- AgInSn2 (P-6m2): WC volume 25.3 Å³ per atom
- B1 gallium nitride: LDA volume 9.3 Å³ per atom [expt.: GaN (P63mc): volume 11.52 Å³/atom (diffraction)]
- ordered Cd0.5Hg0.5Te (P-4m2, #115), at a pressure of 2 GPa: GGA-PBEsol volume 33.0 Å³ per atom
- rhombohedral bismuth ferrite (R3c, #161), -1.5% equibiaxial strain in (0001): CHGNet 0.3.0 (machine-learned potential) volume 12.6 Å³ per atom [expt.: unstrained BiFeO3 (R3c): volume 12.40 Å³/atom (10 K, diffraction)]
- ordered Ge0.125Si0.875 (P-4m2, #115), -3% equibiaxial strain in (001): revPBE volume 20.3 Å³ per atom
- ScHF2 (P4/mmm): GGA-PBE volume 15.9 Å³ per atom
- Ta3AlC2 (P63/mmc), +1.2% biaxial strain in the (10-10) plane: GGA-PBE volume 13.6 Å³ per atom [expt.: unstrained Ta3AlC2 (P63/mmc): volume 13.18 Å³/atom (293 K, diffraction)]
- ordered NiGe0.5Si0.5 (Pmm2, #25): GGA-PBE volume 12.6 Å³ per atom
- strontium titanium tin oxide Sr2TiSnO6 (Pmm2, #25): GGA-PBE volume 13.1 Å³ per atom
- potassium gold copper oxide K2AuCuO4 (Amm2, #38): SevenNet-0 (machine-learned potential) volume 19.4 Å³ per atom
- calcium gallium oxide CaGa4O7 (C2/c, #15), +2% equibiaxial strain in (001): PET-OMAD-S+D3(BJ) (machine-learned potential) volume 13.6 Å³ per atom [expt.: unstrained CaGa4O7 (C2/c): volume 13.36 Å³/atom (diffraction)]
- magnesium calcium oxide MgCaO2 (R-3m, #166), -1% equibiaxial strain in (11-20): GGA-PBEsol volume 11.3 Å³ per atom